Measurements on GeSe0.5S0.5 (alloy, Pnma) find an ionisation energy of 5.6 eV (XPS). r2SCAN+rVV10 gives a (0 1 2)-oriented surface of ordered GeSe0.5S0.5 in #26 (terminated by S over Se and Ge, from the bulk band edges) an IP of 5.51 eV.
HSE06 gives a (0 0 1)-oriented surface of EuMoO4F in #14 (terminated by O over F (out of OF), O (out of OF) and Mo, from the bulk band edges) an IP of 9.78 eV.
HSE06 predicts that a (0 1 0)-oriented surface of ordered Sc0.25Ga0.75N in #8 (terminated by ScGa3N4 over ScGa3N4, from the bulk band edges) has an IP of 5.72 eV.
r2SCAN+rVV10 predicts that the (100) surface of CdZn3Se4 in P-4m2 (ending in CdZnSe2 over Zn2Se2, from the bulk band edges) has an IP of 5.89 eV.
HSE06 predicts that the (11-20) surface of delafossite CuInO2 in R-3m (ending in CuInO2 over CuInO2, from the bulk band edges) has an IP of 4.96 eV.
r2SCAN predicts that a (1 0 0)-oriented surface of RhPS in #29 (terminated by PS over Rh, from the bulk band edges) has an IP of 5.93 eV.
r2SCAN+U predicts that a (1 1 0)-oriented surface of Sr3Ti2VO9 in #12 (terminated by a half-occupied layer of O over SrVO, from the bulk band edges) has an IP of 5.18 eV.
r2SCAN predicts that a (1 0 -1)-oriented surface of Ba2Pd(AsO4)2 in #12 (terminated by O over O, from the bulk band edges) has an IP of 6.36 eV.
HSE06 predicts that a (1 0 2)-oriented surface of AgBS2 in #122 (terminated by S over Ag2B2S2, from the bulk band edges) has an IP of 6.26 eV.
r2SCAN+rVV10 predicts that a (1 0 1)-oriented surface of Al2TeSe4 in #87 (terminated by Se over Al, Se and Te, from the bulk band edges) has an IP of 5.91 eV.
HSE06 gives a (1 0 -1)-oriented surface of ordered GeTe0.5S0.5 in #11 (terminated by Ge over Te, from the bulk band edges) an IP of 4.63 eV.
HSE06 gives the (11-1) surface of AgSnO(AsO4) in C2/c (ending in Ag over O, from the bulk band edges) an IP of 7.56 eV.